First-principles data

We ran HSE06 on CoLaAs (I41md) (remark: doubtful: a missing or small moment may come from starting with too little spin, or none) and found that its bulk modulus is 106 GPa. We ran r²SCAN on ordered Mg1.5Zn0.5Hf2Co3 (Pm) and found that its mean distance from the Zn site to its 13 nearest neighbours is 2.766 Å. Experimentally, NbO2 (I41/a) has a Debye temperature of 597 K (from elastic constants, from low-temperature ultrasonic elastic constants). We ran HSE06 on niobium dioxide (C2/m) and found that its elastic Debye temperature is 491.1 K. We ran PBEsol on MnNa2F6 (C2/m) (in the Ag2MnF6 lattice) and found that its net magnetic moment is 0.33 μB per atom. We ran rSCAN on Cs2HgSnS4 (C2) and found that its mean electron effective mass is 0.42 electron masses. We ran PBEsol on CrCa2P3 (P-1) and found that its density of states within about 0.4 eV of the Fermi level is 0.467 states/eV per atom. When SnPb7S6Se2 (P2/m) (ε_biax = -1.5% in the (100) plane) is calculated with HSE06, the computed band gap is 0.36 eV. When SnTi2Ca2O8 (C2/m) ([001] axis strained by +3%, remaining dimensions unchanged) is calculated with PBEsol (remark: doubtful), the mean electron effective mass is 2.08 electron masses. When Zn6S2SeTe3 (P3m1) is calculated with optB88-vdW, the computed smallest direct gap is 0.433 eV. We ran BEEF-vdW on NbLa2LiO6 (R3) (remark: doubtful) and found that its mean electron effective mass is 2.47 electron masses. We ran MACE-MPA-0 (machine-learned potential) on AlLiNiSc (F-43m) and found that its volume is 14.8 Å³ per atom. When ordered AlSe0.75S0.25 (P3m1) is calculated with r2SCAN+rVV10, the mean electron effective mass is 0.66 electron masses. When B2Al4N5As (P3m1) is calculated with PET-OMat-S (machine-learned potential), the volume is 11.2 Å³ per atom. We ran r²SCAN on ordered Nb0.75Ta0.25Ti (P4/mmm) (in the Nb3TaMo4 lattice) and found that its mean distance to the nearest neighbour is 2.784 Å and its mean distance from the Ti site to its 8 nearest neighbours is 2.788 Å. When ZrSeTe (I212121) is calculated with HSE06, the computed band gap is 1.73 eV. When yttrium fluorosulfide (P4/nmm) (in the NdSF lattice) is calculated with PBEsol, the median energy of the optical transitions is 5.683 eV.